Simulation summary

Within DFT-r2SCAN, GdZr6ReO16 (I422, no. 97) is found to have an atomic volume of 11.2 A^3/atom.
NaLuO2 (R-3m, no. 166) was studied in DFT-r2SCAN, where its atomic volume equals 13.1 A^3/atom.
CsPt2Ga (I-42d, no. 122) was studied in r2SCAN+rVV10, where its atomic volume equals 26.5 A^3/atom.
C3F4 (Pbcn) was studied in r2SCAN+rVV10, where its atomic volume equals 11.3 A^3/atom. Experiment gives C3F4 (P21/c) a volume of 12.88 Å³/atom (100 K, diffraction).
Within DFT-r2SCAN, Ni3SnGe2 (P6/mmm) is found to have an atomic volume of 14.8 A^3/atom.
La5Pt2Bi3Sb2 (P-3m1, no. 164) was studied in r2SCAN+D4, where its atomic volume equals 30.7 A^3/atom.
Within DFT-r2SCAN, Cs2Ba4CuZn4Si29 (I-4) is found to have an atomic volume of 21.4 A^3/atom.
Within DFT-r2SCAN, CaHf2ZrN4 (R-3m) is found to have an atomic volume of 12.4 A^3/atom.
Within DFT-r2SCAN, Ta5WCrC5 (P4/nmm, no. 129) is found to have an atomic volume of 11.8 A^3/atom.
Ca3Lu2O6 (P-3m1) was studied in DFT-r2SCAN, where its atomic volume equals 13.4 A^3/atom.
Within r2SCAN+rVV10, BiAlS3 (Pm) is found to have an atomic volume of 25.1 A^3/atom.
KScO2 (R-3m, no. 166) was studied in DFT-HSE06, where its atomic volume equals 13.7 A^3/atom.
Cs3VMo2(SO4)6 (P-1, no. 2) was studied in r2SCAN+U, where its atomic volume equals 15.6 A^3/atom.
Ca2HgGa (Fm-3m, no. 225) was studied in DFT-r2SCAN, where its atomic volume equals 25.5 A^3/atom.
Within DFT-r2SCAN, Tl3TeO3F3 (Cm, no. 8) is found to have an atomic volume of 19.3 A^3/atom.
orthorhombic Gd2TiO5 was studied in DFT-r2SCAN, where its atomic volume equals 13.9 A^3/atom.